First-principles data

RuAg2Cu3 in #156, (0001) biaxial strain, ε = +1.2% | DFT-PBEsol (remark: doubtful) | net magnetization 0.09 μ_B/atom
TiTa2NiSi4 in Pm | hybrid DFT (HSE06) | atomic volume 14.5 Å^3/atom
CrMn3Ni2 in #38, under 8 GPa pressure | PET-OMAD-S (machine-learned potential) | atomic volume 10.1 Å^3/atom
K3Rb3H4Br2 in C2 | hybrid DFT (HSE06) | theoretical direct gap E_g,dir 4.656 eV
Ta4OsFe3 in P4/mmm | PET-OMat-S (machine-learned potential) | elastic stiffness coefficient c44 79.75 GPa | ν_H 0.356 | polycrystalline longitudinal elastic wave velocity v_l 4.627 km s⁻¹ | transverse sound velocity v_t of the polycrystalline aggregate 2.190 km s⁻¹ | Debye temperature Θ_D from the average sound velocity 297.5 K
W3MoSe8 in #187 | r2SCAN+D3(BJ) | E_form -0.65 eV atom⁻¹
Hg3WN4 in #121, [001] axis strained by +2%, remaining dimensions unchanged | DFT (r2SCAN) | mean nearest-neighbor separation 2.053 angstrom | minimum distance from N to its nearest neighbors 1.886 angstrom
CsAlS2 in C2/c, -2.25% uniaxial strain along [010], other dimensions held | DFT (r2SCAN) | theoretical direct gap E_g,dir 4.196 eV
Co2RuNi2Al5 in P4mm, -4.5% uniaxial strain along [001], other dimensions held | DFT-PBEsol | mean nearest-neighbor separation 2.445 angstrom | minimum distance from Ru to its nearest neighbors 2.480 angstrom | largest Ru–ligand distance in the first coordination shell 2.497 angstrom
Te3Se4 in #12, under 4.5 GPa pressure | HSE06+D3(BJ) | theoretical band gap 0.00 eV
ZnGeSe in #156 | r2SCAN+rVV10 | E_form -0.03 eV atom⁻¹
PtIn2SnO6 in #146 | DFT (r2SCAN) | atomic volume 12.8 Å^3/atom
beta-WB in Cmcm, +0.8% uniaxial strain along [010] | DFT (r2SCAN) | lattice constant a 3.153 angstrom | lattice parameter b 8.517 angstrom | c 3.090 angstrom | crystallographic density D_x 15.58 g cm⁻³ | mean nearest-neighbor separation 2.091 angstrom | minimum distance from W to its nearest neighbors 2.319 angstrom; vs experiment: WB (Cmcm): a = 3.135, b = 8.454, c = 3.066 Å (on the paper's own axes); unstrained WB (β, Cmcm): density = 16 g/cm³
ZrNi2In5 in #139 | MACE-MPA-0 (machine-learned potential) | polycrystalline shear modulus in the Voigt-Reuss-Hill approximation 36.00 GPa | polycrystalline Young's modulus (Hill) 95.07 GPa | elastic stiffness coefficient c11 131.3 GPa | elastic stiffness coefficient c12 64.12 GPa | elastic stiffness coefficient c13 69.75 GPa | elastic stiffness coefficient c33 124.9 GPa
K4NaLiB2P4 in Cm | v2-sregTM | optical absorption threshold at 10 per micron 2.461 eV | R(589 nm) 23.68 % | real refractive index (589 nm) 2.895 | k at 589 nm 0.029 | real refractive index (193 nm) 1.688 | k at 193 nm 1.369
CH3F2NOS in #2, (100) biaxial strain, ε = +2% | HSE06+D3 | lattice constant a 5.059 angstrom | lattice parameter b 6.366 angstrom | c 7.150 angstrom | crystallographic density D_x 1.808 g cm⁻³ | mean nearest-neighbor separation 1.302 angstrom | minimum distance from N to its nearest neighbors 1.447 angstrom; vs experiment: CH3F2NOS (P-1): a = 5.22, b = 6.383, c = 7.041 Å (single crystal, 140 K, single-crystal X-ray diffraction, on the paper's own axes)
Ag2MgSiO4 in #82, under 6 GPa pressure | DFT (r2SCAN) (remark: doubtful) | directional harmonic mean hole mass ⟨1/m_h*⟩⁻¹ 2.453 mₑ
InGaNSb in #156 | MACE-MPA-0 (machine-learned potential) | atomic volume 20.9 Å^3/atom
In2Se5 in #9 | HLE16 | directional harmonic mean hole mass ⟨1/m_h*⟩⁻¹ 1.783 mₑ
CsHgSbCl6 in #149 | hybrid DFT (HSE06) | atomic volume 36.6 Å^3/atom
Fe2AlB2 MAB phase, two-up, one-down spin sequence | WC | net magnetization 0.21 μ_B/atom; vs experiment: Fe2AlB2 (Cmmm): net moment = 0.48 μB/atom (at 2 K, by magnetometry, on a single crystal)
C2H3P in Cmc21, at 4.5 GPa | vdW-DF3-opt2 (remark: without LO-TO splitting) | ω_max(Γ) 2923 1/cm
VIn3O6 in #146, ferromagnetic | DFT (r2SCAN) (remark: doubtful: the average over energy may be far from the value at the Fermi level itself, and can even change the other way) | DOS near E_F (about ±0.4 eV) 0.196 states/eV per atom
CaCdC2O6 in #148, at the lattice parameters of CaMgC2O6 | DFT-PBEsol | conduction-band effective mass 1.13 mₑ
SiSn in F-43m | SCAN0 | theoretical direct gap E_g,dir 2.338 eV
Cr2Ir in #63 | DFT-PBEsol | DOS near E_F (about ±0.2 eV) 1.216 states/eV per atom
LiCuAg3Zn4 in #44 | DFT (r2SCAN) | largest Li–ligand distance in the first coordination shell 2.813 angstrom
BiTe in #216 | OFR2 | theoretical band gap 0.00 eV
SrGa2P2 in #194, at the lattice parameters of SrAl2P2 | DFT (r2SCAN) | median photon energy of the optical transitions 3.939 eV
SrPdIn in Pnma | DFT (r2SCAN) | B_0 58 GPa
K2S3 in #36, +1.6% [100] uniaxial strain | SevenNet-0+D3(BJ) (machine-learned potential) | atomic volume 25.8 Å^3/atom; vs experiment: unstrained K2S3 (Cmc21): volume = 27.08 Å³/atom (diffraction)
LuCu6N8 in Fm-3m | hybrid DFT (HSE06) | atomic volume 12.7 Å^3/atom